Calculated properties

With r²SCAN, we obtain for a two-dimensional crystal of SnSe (remark: doubtful: it relaxed to a cell whose proportions differ from the given one's by over 8%) a calculated electronic band gap of 1.49 eV. With PBEsol+D3, we obtain for CuSbOS in R3m an electron effective mass m* of 0.56 m_0. With GGA-PBEsol, we obtain for MgCd2ZnO4 in P3m1 an atomic volume of 14.0 Å3/atom. With r²SCAN, we obtain for RuNi in P4/mmm an atomic volume of 12.1 Å3/atom. With PET-OMat-S+D3(BJ) (machine-learned potential), we obtain for InSc₃N₄ in R3̄m an atomic volume of 11.6 Å3/atom. Calculations on Sn2ZrTiO6 in P4mm with HSE yield a calculated direct gap E_g,dir of 3.651 eV. With GGA-PBEsol, we obtain for Ti₂FeO₃Se in Cm a D(E) averaged from about 0.2 eV below to about 0.2 eV above E_F of 0.307 states/eV per atom, a spin polarization P close to the Fermi level of -88.78 % and a maximum local spin moment of 2.723 μ_B. With PBE+D3(BJ), we obtain for Hf3ZrS7Se in Cm (-2.4% uniaxial strain along [010]) an a-axis lattice constant of 24.16 angstrom, a unit-cell parameter b of 3.534 angstrom, a c of 6.296 angstrom, a theoretical density of 5.963 g cm⁻³, a mean nearest-neighbour distance of 2.538 angstrom and a shortest Zr nearest-neighbour distance of 2.530 angstrom. Calculations on Ba2ZrSnO6 in P4/mmm with WC (remark: doubtful) yield a hole effective mass m_h* harmonically averaged over directions of 1.137 m_0. Calculations on antiperovskite La3InN in Pm-3m with GGA-PBE yield an atomic volume of 27.1 Å3/atom. Experiment gives it a volume of 26.96 Å³/atom (diffraction). With MACE-MPA-0 (machine-learned potential), we obtain for NbHfS₄ in P4̄m2 a softest optical mode frequency at q = 0 (negative if unstable) of 44.54 1/cm. With PET-OMAD-S (machine-learned potential), we obtain for AlB2-type HfB₂ (at 16 GPa) (remark: without LO-TO splitting) a highest Γ-point phonon frequency of 837 1/cm. With r²SCAN, we obtain for a two-dimensional crystal of WS₂ (under an in-plane biaxial strain of -0.75%) a softest optical mode frequency at q = 0 (negative if unstable) of 296.1 1/cm. Calculations on IrAuCd4Al2 in R3m with SevenNet-l3i5 (machine-learned potential) yield an E_f of -0.13 eV per atom. Calculations on WTi₂Hf₃N₆ in Pm with GGA-PBEsol yield an atomic volume of 10.5 Å3/atom. With GGA-PBE, we obtain for ZrTaNbVC4 in R3m a calculated electronic band gap of 0.00 eV. With rev-vdW-DF2, we obtain for WNbSe₄ in P6̄m2 an atomic volume of 21.2 Å3/atom. Calculations on WMoS3Se in Cm (+6.75% shear strain between [001] and [010]) with GFN1-xTB (tight binding) (remark: doubtful: it relaxed to a cell whose proportions differ from the given one's by over 8%) yield a strain energy per atom of 17.36 meV atom⁻¹ and a τ of 4.668 GPa. With PET-OMAD-S (machine-learned potential), we obtain for ZnBa₂TeO₆ in Fm3̄m (+1% equibiaxial strain in (001)) (remark: without LO-TO splitting) a highest Γ-point phonon frequency of 656 1/cm. Calculations on CsCl-type LiPd (+2% equibiaxial strain in (001)) with PET-OMAD-S (machine-learned potential) yield an atomic volume of 12.9 Å3/atom. In the lab, unstrained LiPd (Pm-3m) shows a volume of 13.31 Å³/atom (diffraction). Calculations on LiNaCl₂ in Amm2 with PET-OMAD-S (machine-learned potential) yield an E_f of -1.77 eV per atom. Calculations on SnAuIn₃ in Cm with GGA-PBEsol yield an atomic volume of 24.0 Å3/atom. Calculations on CdCl₂ in Pbcn with AM05 (remark: doubtful: it includes the strain energy of another functional's geometry) yield an E_f of -1.00 eV per atom. In experiments on CdCl2 (C19, R-3m), the formation enthalpy is -389 kJ/mol (298 K). Calculations on Rb₂Cs₃Cl₅ in P4/mmm with r2SCAN+D4 (remark: doubtful: it includes the strain energy of another functional's geometry) yield an E_f of -2.24 eV per atom.